Compound; Space group; System; Theory; Remark; Result; experiment
LaZr2CrN4; P21/m, #11; -; r2SCAN; -; D(E) averaged from about 0.4 eV below to about 0.4 eV above E_F 0.445 states/eV per atom; -
Mg3Se2Te; Cm, #8; -; PBEsol; -; bulk modulus B_0 43 GPa; -
Ga7Te10; R32, #155; Te-site vanadium (site 4 of 5), on 1 of 20 sublattice sites; r2SCAN; -; "theoretical widest DOS gap near the Fermi level E_F 0.399 eV; theoretical occupied-unoccupied gap 0.399 eV"; -
CaPtAl; P4/nmm; Na substituting for Ca, 1 in 8; HSE06; doubtful: it includes the strain energy of another functional's geometry; ΔE_sub 1.1 eV; -
C54 TiSi2; Fddd; -; r2SCAN; -; atomic volume 14 A^3/atom; volume 14.14 Å³/atom (diffraction)
NbW; -; (111)-oriented film, ca. 7 Å thick, outermost niobium exchanged for vanadium; r2SCAN; -; theoretical E_g 0.0 eV; -
ScPb2BiO6; P21/c, #14; Bi-site Sn, on 1 of 4 sublattice sites; PBEsol; -; "theoretical widest DOS gap near the Fermi level E_F 1.012 eV; theoretical occupied-unoccupied gap 0.000 eV"; -
MgAg4Al2(0001) surface; R-3m, #166; film 13.9 angstroms in thickness; v2-sregTM; -; WF 3.9 eV; -
Zr2BrCl3I4; P1, #1; -; r²SCAN+D3(BJ); -; ΔE_f -1.7 eV atom⁻¹; -
Ru4RhAl5; -; (110)-oriented film, parent-cubic {310} orientation, thickness of about 9 Å, with replacement of the outermost aluminum by gallium; PBEsol; -; "mean nearest-neighbour (NN) spacing 2.520 Å; separation of the outermost nuclei along the surface normal 8.253 Å; nearest-neighbor distance between a substituted site and the rest of the film 2.477 Å"; -
ilmenite-type ZnGeO3; R-3; -; SevenNet-0 (machine-learned potential); -; "arithmetic mean of the Voigt and Reuss shear moduli 35.86 GPa; Hill-averaged Young's modulus 100.2 GPa; elastic modulus C11 313.1 GPa; elastic modulus C12 152.5 GPa; elastic modulus C13 87.45 GPa; elastic modulus C33 224.0 GPa"; -
Pd4In3; R-3, #148; In-site Zn, on 1 of 12 sublattice sites; r2SCAN; -; ΔE_sub 0.2 eV; -
In3GaPSb3; P1, #1; -; r2SCAN; -; "a-axis length 4.439 Å; b-axis length 7.648 Å; lattice constant c 7.730 Å"; -
alpha-tin(II) sulfide; Pnma, #62; -; r2SCAN; -; "a-axis length 11.38 Å; b-axis length 3.956 Å; lattice constant c 4.557 Å"; a = 11.188, b = 3.977, c = 4.318 Å (295 K, powder XRD, on the paper's own axes)
Li2TeI6; R-3, #148; ultrathin sheet, thickness of 2 layers; r²SCAN+rVV10+SOC; -; orientationally averaged effective hole mass (harmonic average) 1.819 m0; -
PbVAsO6; P312, #149; neutral interstitial Li atom, 27-atom supercell; LDA+U; -; "total spin moment m_s of the cell 0.998 Bohr magnetons; highest spin moment of any atom 0.369 Bohr magnetons"; -
Y3Cu2Al(110) surface; P4/mmm, #123; film 4.9 angstroms in thickness; r²SCAN+D3(BJ)-ATM; -; D(E) averaged from about 0.2 eV below to about 0.2 eV above E_F 1.164 states/eV per atom; -
ScAl2(10-10) surface; P63/mmc, #194; film 9.2 angstroms in thickness; HSE06; -; theoretical E_g 0.0 eV; bulk ScAl2 (C15 (Cu2Mg type), Fd-3m): band gap 0 eV (a metal, no gap)
Cu10Sn5Te13I2; Cm, #8; middle pair; PET-MAD-S 1.6 (machine-learned potential); -; energy of the pair relative to the two isolated defects -0.364 eV; -
Ca2Ir2GaSi; P4mm, #99; neutral interstitial H atom, 24-atom supercell; r²SCAN-L; -; D(E) averaged from about 0.4 eV below to about 0.4 eV above E_F 0.350 states/eV per atom; -
Ag2CdSiSe4; I-42m, #121; Cd-site Sb, on 1 of 4 sublattice sites; HSE06; doubtful; "total spin moment m_s of the cell 0.250 Bohr magnetons; highest spin moment of any atom 0.102 Bohr magnetons"; -
Sc4CoPd2Zn; R-3m; (10-10) surface, 5.3 Å film; AM05; doubtful: it includes the strain energy of another functional's geometry; γ_surf 1.7 J/m2; -
Ni2Ge3O8; C2/m; (100) surface, 14.1 Å film; PBEsol; -; net magnetization 0.3 μB/atom; -
Fe5Co4Pd; P4/m, #83; -; HSE06; -; "D(E) averaged from about 0.2 eV below to about 0.2 eV above E_F 0.326 states/eV per atom; spin polarisation in the vicinity of the Fermi level -28.50 %; highest spin moment of any atom 3.456 Bohr magnetons"; -